Calculated properties

PET-MAD-S 1.6 (machine-learned potential) predicts that Ga4Al2P5As (space group Pmm2) has a G_VRH of 47.08 GPa, a Hill Young's modulus E_H of 117.1 GPa, a Poisson's ratio (Hill) of 0.244, a calculated Vickers hardness (empirical relation) of 7.108 GPa, a polycrystalline P-wave velocity of 6.083 km/s and a transverse sound velocity v_t of the polycrystalline aggregate of 3.541 km/s.
PET-MAD-S 1.6+D3(BJ) (machine-learned potential) predicts that In2Ga2S2TeSe (space group P3m1) has a cell volume per atom of 26.5 Å3/atom.
DFT (LDA) predicts that nickel selenide (NiSe) (space group P63mc) (remark: doubtful: it includes the strain energy of another functional's geometry) has a ΔH_f of -0.15 eV atom⁻¹. In experiments on NiSe (phase not stated), the formation enthalpy is -14.7 kcal/mol (precipitated).
DFT-PBEsol predicts that wurtzite ZnS has a cell volume per atom of 19.2 Å3/atom. When it is measured, the volume is 19.81 Å³/atom (diffraction).
PET-OMAD-S (machine-learned potential) gives L12 LuAl3 (space group Pm-3m) (+2% biaxial strain in the (001) plane, other dimensions held) (remark: without LO-TO splitting) an ω_max(Γ) of 250 cm^-1.
DFT-PBEsol predicts that intermetallic ZrW2Mo (space group P2/m) (at 5 GPa) has a density of states within about 0.2 eV of the Fermi energy of 0.750 states/eV per atom and a mean magnitude of the group velocity on the Fermi surface of 5.148 10⁵ m/s.
PET-MAD-S 1.6 (machine-learned potential) gives a 2D sheet of Ge2SSe (+2% biaxial strain in its plane) (remark: doubtful: it relaxed to a cell whose proportions differ from the given one's by over 8%) a strain energy of 4.430 meV per atom and an average in-plane stress (tensile positive) of 0.784 N/m.
SevenNet-l3i5 (machine-learned potential) predicts that intermetallic TaW6 (space group Fmmm) (+1% biaxial strain in the (010) plane) has a strain energy of 3.508 meV per atom and a direction-averaged in-plane stress σ_ip (positive for tension) of 3.394 GPa.
DFT-PBE gives a 2D sheet of GeSb2Se4 (remark: doubtful) an electron work function of 4.83 eV.
DFT-PBEsol gives SrFI (space group P63/mmc) an effective mass of electrons of 0.43 m₀.
r²SCAN+rVV10 predicts that tungsten rhenium sulfide (WReS4) (space group P-6m2) (at 6 GPa) has a cell volume per atom of 16.5 Å3/atom.
DFT-PBEsol predicts that HfWO5 (space group Pm) (+3% biaxial strain in the (100) plane) (remark: doubtful) has a density of states within about 0.2 eV of the Fermi energy of 0.082 states/eV per atom and a strain energy of 15.23 meV per atom.
DFT (LDA) predicts that 2H-MoTe2 (+1% biaxial strain in the (0001) plane) has a cell volume per atom of 25.1 Å3/atom. Experiment gives unstrained MoTe2 (P63/mmc) a volume of 24.96 Å³/atom (diffraction).
PET-MAD-S 1.6 (machine-learned potential) gives Au3InSn4 (space group P-3m1) a G_VRH of 11.33 GPa, a Hill Young's modulus E_H of 31.80 GPa, an elastic tensor component C11 of 85.30 GPa, an elastic tensor component C12 of 56.03 GPa, an elastic tensor component C13 of 48.56 GPa and an elastic tensor component C33 of 50.92 GPa.
PET-OMAD-S+D3(BJ) (machine-learned potential) predicts that GaAl6PAs6 (space group Imm2) (remark: without LO-TO splitting) has an ω_max(Γ) of 441 cm^-1.
DFT-r2SCAN predicts that barium hafnium niobium oxide (Ba2HfNbO6) (space group P4/mmm) has a ΔH_f of -3.36 eV atom⁻¹.
r²SCAN+rVV10 predicts that calcium lead fluoride (CaPbF4) (space group R-3m) (-1% biaxial strain in the (0001) plane) has a theoretical energy gap of 4.88 eV.
vdW-DF-C09 gives lead tin selenide (PbSn4Se5) (space group I4/mmm) (+2.25% uniaxial strain along [100]) a theoretical energy gap of 0.00 eV.
DFT (LDA) gives KLiNb2Se4 (space group P-3m1) (+3% uniaxial strain along [11-20]) a theoretical smallest direct gap of 1.226 eV.
DFT (LDA) gives CuGaO2 (space group P3m1) a ΔH_f of -1.25 eV atom⁻¹.
HSE06@PBE gives Al2SeS (space group P3m1) (P3m1 order with 0% unlike pairs) a theoretical energy gap of 2.07 eV.
DFT-PBE predicts that FePdB2 (space group Amm2) has a theoretical energy gap of 0.00 eV.
DFT-PBEsol gives LaScNiO4 (space group I4mm) (at 4 GPa) a cell volume per atom of 11.4 Å3/atom.
rSCAN predicts that ScNbN2Br2 (space group P-6m2) has a cell volume per atom of 18.9 Å3/atom.
PBE0 gives Si (space group C2/m) a theoretical energy gap of 1.52 eV. In experiments on Si (α), the band gap is 1.1 eV.
DFT-PBEsol predicts that CdZnSeTe (space group R3m) (+0.5% uniaxial strain along [1-100]) has a theoretical energy gap of 0.63 eV.
GFN1-xTB (tight binding) predicts that zirconium sulfide (ZrS) (space group P4/nmm) has a cell volume per atom of 20.1 Å3/atom. In the lab, it shows a volume of 19.88 Å³/atom (diffraction).
PET-MAD-S 1.6 (machine-learned potential) predicts that Ge4TeSe3 (space group R3m) (+3.6% uniaxial strain along [0001], other dimensions held) (remark: doubtful: it relaxed to a cell whose proportions differ from the given one's by over 8%) has a strain energy of 1.961 meV per atom and an axial stress under uniaxial loading (tensile positive) of 0.621 GPa.
SevenNet-0 (machine-learned potential) gives SnSi3 (space group P-4m2) (+2% biaxial strain in the (110) plane, other dimensions held) a lowest zone-center optical phonon frequency (negative if imaginary) of 123.1 cm^-1.
DFT-PBE predicts that TaNbAsP (space group P3m1) (+3.6% shear strain between [11-20] and [0001]) has a ⟨d_NN⟩ of 2.527 Å, a shortest bond length from As to its first coordination sphere of 2.593 Å and a first-shell As bond distance (max.) of 2.684 Å.
MACE-MPA-0 (machine-learned potential) predicts that cobalt palladium silicide (CoPdSi2) (space group Pmn21) has a B_0 of 172 GPa.
DFT-PBE gives SD-Li2PNO2 (+3% biaxial strain in the (010) plane) a theoretical energy gap of 5.55 eV.